Computed values

CsBi3Se5 (Pnma); r2SCANh; calculated band-gap energy: 1.64 eV
SbSBr (Pnma); LAK; calculated band-gap energy: 2.16 eV [lab value: optical gap 2.2 eV (approximate, light absorption)]
cubic pyrochlore AgSbO₃; r²SCAN; calculated band-gap energy: 0.95 eV [lab value: band gap 2.3 eV (powder, spectroscopic ellipsometry)]
KV2O4(IO3)3 (Ima2), on the r2SCAN structure; mBJ; calculated band-gap energy: 2.01 eV
Tl₂Hg₃Se₄ (C2/c, No. 15); RPBE (remark: it relaxed far from the starting structure); calculated band-gap energy: 1.86 eV [lab value: optical gap 1.57 eV (at an unstated temperature)]
orthorhombic PdSe₂, structure relaxed at the r²SCAN level; evGW0; calculated band-gap energy: 0.95 eV [lab value: band gap 0.4 eV (thermal gap)]
NaB₁₅ (Imma, No. 74); revPBE+D3; calculated band-gap energy: 0.00 eV
Li₂In₂SiSe₆ (Cc, No. 9), structure relaxed with r2SCAN+rVV10; HLE17; calculated band-gap energy: 2.11 eV [lab value: band gap 2.54 eV (powder)]
Bi₂ZnB₂O₇ (Pba2, No. 32), structure relaxed at the r²SCAN level; HSE06 with spin-orbit coupling; calculated band-gap energy: 3.42 eV [lab value: Bi2ZnB2O7 (phase not stated): band gap 3.03 eV]
GaNb₄S₈ (F-43m, No. 216); revPBE; calculated band-gap energy: 0.00 eV [lab value: band gap 0.13 eV (cubic lacunar spinel, single crystal, 300 K, infrared reflectivity)]
tetragonal BiOCl (P4/nmm, No. 129), structure relaxed with r2SCAN+rVV10; LAK; calculated band-gap energy: 3.32 eV [lab value: band gap 3.46 eV (experimental value quoted from Springer Materials)]
Eu₂W₃O₁₂ (C2/c, No. 15); r2SCANh; calculated band-gap energy: 2.21 eV
CsTa₃O₆(SeO₃)₂ (P-3m1, No. 164), structure relaxed at the r²SCAN level; HSE06; calculated band-gap energy: 4.18 eV
CdI2-type CoBr₂, r2SCAN+U+rVV10 relaxed structure; B3LYP (remark: it relaxed far from the starting structure); calculated band-gap energy: 3.40 eV [lab value: CoBr2 (P-3m1): band gap 3.0 eV (film, 1 layer, scanning tunnelling spectroscopy)]
K₂B₄O₇ (P-1, No. 2); revTPSS; calculated band-gap energy: 5.25 eV
LaSbS2Br2 (P21/c); r2SCAN+rVV10, corrected for spin-orbit coupling; calculated band-gap energy: 2.38 eV
NdVO4 (I41/amd), on the r2SCAN structure; LC-ωPBE (remark: 4f levels left out); calculated band-gap energy: 9.99 eV [lab value: optical gap 3.72 eV (zircon, single crystal, 298 K, UV-vis absorption)]
NaGe₃P₃ (Pmc2₁, No. 26), structure relaxed at the r²SCAN level; PBEsol with ACBN0's U's; calculated band-gap energy: 1.11 eV [lab value: optical gap 2.06 eV (at an unstated temperature, by diffuse reflectance)]
Li₄GeS₄ (Pnma, No. 62), structure relaxed at the r²SCAN level; HSE06; calculated band-gap energy: 3.66 eV [lab value: band gap 4.13 eV (orthorhombic)]
double perovskite Ba2MgWO6 (Fm-3m), on the r2SCAN structure; G₀W₀@PBE; calculated band-gap energy: 4.61 eV
topaz-OH (Al₂SiO₄(OH)₂) (Pnma, No. 62); B3LYP; calculated band-gap energy: 7.74 eV
sulvanite Cu₃VS₄, structure relaxed at the r²SCAN level; LC-ωPBE; calculated band-gap energy: 6.77 eV [lab value: band gap 1.55 eV (powder, optical spectroscopy)]
Tl₃PS₄ (Pnma, No. 62), structure relaxed with r2SCAN+rVV10; r2SCAN with spin-orbit coupling; calculated band-gap energy: 2.06 eV [lab value: band gap 2.0 eV (from S K emission and absorption edges, error 0.2 eV, X-ray emission and absorption)]
CrOCl (Pmmn, No. 59), r2SCAN+U+rVV10 relaxed structure; LC-ωPBE; calculated band-gap energy: 8.89 eV [lab value: band gap 3.2 eV]
chalcopyrite CdSnP2 (I-42d), on the r2SCAN+rVV10 structure; G₀W₀@r2SCAN; calculated band-gap energy: 1.22 eV [lab value: band gap 1.17 eV (chalcopyrite, direct, lowest interband transition A)]
pyrochlore KOs₂O₆; BEEF-vdW; calculated band-gap energy: 0.00 eV [lab value: band gap 0 eV (a metal, no gap)]
chalcopyrite AgFeSe2 (I-42d), on the r2SCAN structure; CAM-B3LYP; calculated band-gap energy: 4.30 eV [lab value: band gap 0.23 eV (chalcopyrite)]
K₃SmGa₃B₁₂S₁₂I (P6₃22, No. 182), structure relaxed at the r²SCAN level; DD-r2SCANH (remark: 4f levels left out); calculated band-gap energy: 4.31 eV [lab value: optical gap 2.35 eV (diffuse reflectance)]
ScSI (Pmmn, No. 59), structure relaxed with r2SCAN+rVV10; B3LYP (remark: it relaxed far from the starting structure); calculated band-gap energy: 2.99 eV
layered Cs₃Sb₂I₉; r2SCAN+rVV10; calculated band-gap energy: 1.53 eV [lab value: band gap 2.05 eV (layered perovskite)]
Li₂PbGeS₄ (I-42m, No. 121); RPBE; calculated band-gap energy: 2.21 eV [lab value: band gap 2.41 eV (tetragonal)]
Tl₃TaS₄ (I-43m, No. 217); r2SCANh; calculated band-gap energy: 3.39 eV [lab value: band gap 2.7 eV (optical absorption edge)]